Computed values

NaLiH2 (R-3m, no. 166) was studied in a calculation of Eu²⁺'s light (r²SCAN+U ΔSCF and a learned potential's force constants), where its width of Eu²⁺'s emission band at 300 K equals 352 meV.

NaLiIBr (P3m1, no. 156) was studied in a calculation of Eu²⁺'s light (r²SCAN+U ΔSCF and a learned potential's force constants for a structure that it relaxed and DFT didn't), where its width of Eu²⁺'s emission band at 300 K equals 157 meV.

KCaP (Pnma, no. 62) was studied in a calculation of Eu²⁺'s light (r²SCAN+U ΔSCF and a learned potential's force constants), where its width of Eu²⁺'s emission band at 300 K equals 225 meV.

calcium cyanamide (R-3m, no. 166) was studied in a calculation of Eu²⁺'s light (r²SCAN+U ΔSCF and a learned potential's force constants), where its width of Eu²⁺'s emission band at 300 K equals 402 meV.